Formula  Space group  System  Functional  Result  measured
TiMoSi2  Pmn21  (100) surface, 7.9 Å film  WC  D(E) averaged from about 0.2 eV below to about 0.2 eV above E_F 0.731 states/eV per atom  -
FeCo3  P4/mmm  -  CHGNet 0.3.0 (machine-learned potential)  cell volume per atom 10.9 Å3/atom  -
epsilon-GaTe  -  2D sheet, thickness 1 layer  PBE+rVV10L  theoretical band gap 1.51 eV  GaTe (C2/m): band gap = 1.67 eV (nanostructure, 4 layers, room-temperature photoluminescence peak)
chalcopyrite CuAlTe2  -  (110) facet, d_slab = 8.5 Å  DFT-HSE06  theoretical band gap 1.61 eV  bulk CuAlTe2 (chalcopyrite, I-42d): band gap = 2.06 eV (300 K)